Computed values

When rhombohedral Hf$_{2}$SiSe$_{2}$ (R-3m, rhombohedral) is calculated with r2SCAN+rVV10, the mass density is 8.05 g/cm³, the energy relative to the most stable decomposition products is 141 meV/atom, the E$_{coh}$ per atom is 5.86 eV per atom and the DOS at E$_{F}$ is 0.22 per eV per atom.
We ran HSE on Pb2Ta2O7 (Cmc21) and found that its volume is 14 Å³/atom.
When the (114) ZrAl3-type Pd$_{3}$Tl surface (I4/mmm, tetragonal) is calculated with r²SCAN, the ΔE$_{ads}$ of undissociated H$_{2}$O at the r²SCAN level is -0.39 eV.
We ran DD-RSH-CAM with spin-orbit coupling on Sb(BF4)F4 (Cmcm) and found that its calculated band gap E$_{g}$ is 12.1 eV.
When K2Zn3Te4 (Ibam) is calculated with an optimally tuned hybrid (PBE-based), the tuned SR EXX fraction is 34.0 % and the mean-square spread of the Wannier orbital chosen for optimal tuning is 3.29 Å².
We ran r2SCAN+U on o-LuFeO$_{3}$ and found that its maximum local moment m$_{max}$ is 3.93 μB, its volume magnetization μ$_{0M}$ is 0.00 T and its E(lowest non-FM order) − E(FM) is -197 meV per magnetic atom. Experimentally, LuFeO3 (Pnma) has a saturation magnetisation of 0.0119 T (orthorhombically distorted perovskite). Experimentally, LuFeO3 (P63cm) has an ordered moment of 2.84 μB (for Fe, at 6 K, by neutron diffraction, on a bulk sol-gel sample).
We ran HSE on hexagonal KGeP (P6$_{3}$mc, hexagonal) and found that its calculated min. direct gap is 1.62 eV and its calculated electronic band gap E$_{g}$ with SOC included is 1.35 eV.
When orthorhombic KBaNbS$_{4}$ (Pnma, orthorhombic) is calculated with HSE06 with spin-orbit coupling, the calculated band gap E$_{g}$ is 3.0 eV.
When Sb on Ti's site in CaTi3O7 (Pnma) is calculated with the study of a defect in HSE06 (with r2SCAN's lattice and size correction), the depth of the defect donor level from the conduction band edge (HSE06 hybrid functional) is 1.73 eV, the HSE06 defect acceptor level above the VBM is 3.08 eV and the ionisation energy of the defect's deepest level with respect to the nearer band edge (HSE06) is 1.73 eV.
When the point defect Cu$_\text{i}$ in wurtzite CdS (P6$_{3}$mc, hexagonal) is calculated with the study of a defect in DD-RSH-CAM (with r2SCAN+rVV10's lattice and size correction), the DD-RSH-CAM depth of the defect's deepest level from the nearer band edge is 0.36 eV.
When Nb3Au2 (I4/mmm) is calculated with r²SCAN, the mass density is 12.63 g/cm³, the energy relative to the most stable decomposition products is -33 meV/atom, the E$_{coh}$ per atom is 5.42 eV per atom and the DOS at E$_{F}$ is 0.68 per eV per atom.
We ran HSE on trigonal Ba$_{2}$H$_{2}$S (P-3m1, trigonal) and found that its calculated band gap E$_{g}$ is 3.0 eV.
When orthorhombic ZrCoGe$_{3}$ (Pbcm, orthorhombic) is calculated with r²SCAN, the bulk modulus B is 129 GPa.
When the (20-1) surface of Cd2Sn2As3P (C2) is calculated with r²SCAN, the surface energy is 0.6 J/m².
When interstitial O in Zr3Al3C5 (P63/mmc) is calculated with r²SCAN, the binding energy for single-O insertion is 0.66 eV, the V(host + one O atom) − V(host) is 8.7 Å³ and the change in total cell magnetisation on addition of one oxygen atom is 0.00 μB.
When the (001) surface of AgCuSnTe3 (P21/m) is calculated with the study of adsorption in HSE06+D4 (starting from r2SCAN+rVV10's structures) (remark: at this coverage), the HSE06-D4 adsorption energy of COOH is -0.17 eV.
We ran r2SCAN+rVV10 on monoclinic Hf$_{2}$Bi (C2/m, monoclinic) and found that its enthalpy of formation is -0.2 eV per atom.
We ran r²SCAN on B2 YAu (Pm-3m, cubic) and found that its enthalpy of formation is -0.9 eV per atom.
When the point defect H$_\text{i}$ in cubic NiZnSb (F-43m, cubic) is calculated with r²SCAN, the binding energy for single-H insertion is -0.78 eV, the V(host + one H atom) − V(host) is 5.7 Å³ and the change in total cell magnetisation on addition of one hydrogen atom is 0.00 μB.
When Ti2Be17 (R-3m) is calculated with r²SCAN, the magnetic moment is 0.0 Bohr magnetons per atom.
When 6H-BaTcO3 (P63/mmc) is calculated with r²SCAN, the volume is 14 Å³/atom.
We ran r²SCAN on tetragonal NiIr$_{3}$ (I4/mmm, tetragonal) and found that its shear modulus is 176 GPa and its modulus of elasticity is 448 GPa.
We ran HSE on tetragonal ordered CdTe$_{0.2}$S$_{0.8}$ (I-4, tetragonal) and found that its calculated min. direct gap is 1.87 eV. Experimentally, CdTe0.2S0.8 (alloy, wurtzite, P63mc) has an optical gap of 2.0 eV (film, direct allowed transition, optical transmission).
When monoclinic CrZrTe$_{4}$ (P2/m, monoclinic) is calculated with r2SCAN+rVV10, the mass density is 6.33 g/cm³, the energy relative to the most stable decomposition products is 51 meV/atom, the E$_{coh}$ per atom is 3.97 eV per atom and the DOS at E$_{F}$ is 0.38 per eV per atom.